Calculated properties

Task: estimate the DFT-PBEsol result for W2MoO9 (P4/mmm, #123).
Answer: formation energy -2.11 eV/atom

Q: What does PET-OMat-S (machine-learned potential) give for RuCuNb2 (P4/mmm, #123)?
A: The shear modulus (Hill average) is 55.87 GPa, the Young's modulus (Hill average) is 152.6 GPa, the elastic constant C11 is 255.1 GPa, the elastic constant C12 is 146.5 GPa, the elastic constant C13 is 173.5 GPa and the elastic constant C33 is 207.6 GPa.

Task: estimate the DFT (LDA) result for YAl3N4 (Pm-3m, #221).
Answer: volume 10.1 Å³/atom

Task: estimate the DFT-PBEsol result for CaGa2PbO6 (R-3) (at 3 GPa).
Answer: volume 13.2 Å³/atom

Q: What does PBE+D3 give for Sn4C3Ge (Amm2, #38)?
A: The density of states within about 0.2 eV of the Fermi level is 0.106 states/eV per atom.

Task: estimate the DFT-PBE result for In2GaAlO6 (P-6m2, #187) (+1.6% [0001] uniaxial strain).
Answer: mean transverse strain -0.455 %

Task: estimate the SevenNet-0 (machine-learned potential) result for AuPb2Ge2 (Aea2, #41).
Answer: formation energy 0.05 eV/atom

Q: What does DFT (r2SCAN) give for a sheet of AsSbSeTe2 (on the lattice of ScSbSeTe2)?
A: The calculated smallest direct gap is 0.704 eV.

Task: estimate the r²SCAN+rVV10 result for HfZr3Se8 (P-3m1, #164) (+0.5% (0001) biaxial strain).
Answer: calculated smallest direct gap 0.771 eV

Q: What does DFT-PBEsol give for ScTaFe4 (P63mc, #186) (remark: doubtful: it includes the strain energy of another functional's geometry)?
A: The formation energy is -0.22 eV/atom.

Task: estimate the DFT-PBE result for Ti2WMoS8 (P3m1, #156) (applied [1-100]–[11-20] shear of +1.2%).
Answer: calculated band gap 0.00 eV

Q: What does DFT-PBE give for Nb2Co3Ga (P63/mmc, #194)?
A: The volume is 13.4 Å³/atom.

Task: estimate the r²SCAN+rVV10 result for Ag2TaNbO6 (R-3).
Answer: volume 12.0 Å³/atom

Q: What does DFT-PBEsol give for Ga4AlP5 (Cm, #8) (-1% (001) biaxial strain)?
A: The hole mass (harmonic mean over directions) is 0.221 m_e.

Q: What does CHGNet 0.3.0 (machine-learned potential) give for Fe2O3 (R-3c, #167) (+2% [11-20] uniaxial strain)?
A: The energy relative to the unstrained cell is 1.888 meV/atom and the uniaxial stress, positive in tension is 2.971 GPa.

Task: estimate the PET-MAD-S 1.6+D3(BJ) (machine-learned potential) result for WMoS2Se2 (Cm, #8) (+0.5% (100) biaxial strain).
Answer: volume 19.5 Å³/atom

Task: estimate the DFT-PBE result for half-Heusler MgNiBi (1 GPa).
Answer: lattice constant a 6.246 Å, density 7.960 g/cm³, mean distance to the nearest neighbour 2.704 Å, shortest distance from Bi to its first shell of neighbours 2.704 Å, longest distance from Bi to its first shell of neighbours 2.704 Å and change in volume -1.463 %
As measured, MgNiBi (MgAgAs type, F-43m) at ambient pressure has a = 6.162 Å.

Task: estimate the optB88-vdW result for Co3O4 (Fd-3m).
Answer: magnetic moment 0.00 μB/atom

Q: What does DFT-PBE give for PdAu2In3 (R3m) (+0.5% biaxial strain in the (0001) plane)?
A: The volume is 23.1 Å³/atom.

Task: estimate the DFT (r2SCAN) result for a two-dimensional (2D) nanosheet of PtSe2 (+1% in-plane biaxial strain).
Answer: electron affinity 4.52 eV

Task: estimate the DFT-PBEsol result for Ti2BiAlO6 (P4/mmm, #123) (7.5 GPa).
Answer: volume 11.3 Å³/atom

Q: What does MACE-MPA-0 (machine-learned potential) give for 2H-Si?
A: The shear modulus (Hill average) is 53.12 GPa, the Young's modulus (Hill average) is 132.3 GPa, the energy relative to the diamond structure is -2.89 meV/atom, the Poisson's ratio (Hill average) is 0.245, the Vickers hardness (empirical estimate) is 8.021 GPa and the longitudinal speed of sound in a polycrystal is 8.328 km/s.
As measured, Si (Fd-3m) has a shear modulus of 66.6 GPa (isotropic aggregate from single-crystal elastic data), a Young's modulus of 170 GPa (single crystal, LSI chip) and a longitudinal speed of sound of 8430 m/s, or 8.43 km/s. As measured, Si (cubic, Fd-3m) has a Poisson's ratio of 0.28 and a Knoop hardness of 1150 kgf/mm² (298 K).

Task: estimate the DFT (r2SCAN) result for Ta2SiGe (Pmmm) (remark: without LO-TO splitting).
Answer: highest zone-center phonon 360 cm-1

Q: What does optB88-vdW give for ZrBr3 (P63/mcm) (+2.4% biaxial strain in the (11-20) plane, other dimensions held) (remark: doubtful)?
A: The density of states within about 0.2 eV of the Fermi level is 0.437 states/eV per atom.

Q: What does DFT (r2SCAN) give for Ta2Se3 (P21/m, #11)?
A: The mean distance from the Ta site to its first shell of neighbours is 2.706 Å.

Task: estimate the r²SCANh result for ScLuO3 (R32, #155).
Answer: calculated band gap 5.86 eV

Task: estimate the DFT (LDA) result for TlSe-type TlInTe2 (applied [100]–[001] shear of +4.5%).
Answer: electron effective mass 0.17 m_e

Q: What does PET-MAD-S 1.6 (machine-learned potential) give for SnSi3 (P-4m2) (+1.8% shear strain between [100] and [001])?
A: The energy relative to the unstrained cell is 1.420 meV/atom and the shear stress is 1.006 GPa.

Task: estimate the r²SCAN+rVV10 result for L12 MnNi3 (Pm-3m, #221).
Answer: volume 11.1 Å³/atom
Experiment gives it a volume of 11.60 Å³/atom (diffraction).

Q: What does rSCAN give for hcp Au (P63/mmc)?
A: The volume is 17.6 Å³/atom.
When it is measured, the volume is 17.77 Å³/atom (diffraction).

Q: What does DFT (LDA) give for Sn2Ge5Si (I-42m, #121) (-2% (001) biaxial strain)?
A: The volume is 23.5 Å³/atom.

Q: What does HSE06@PBE give for TaSbO5 (I4mm, #107)?
A: The calculated band gap is 3.59 eV.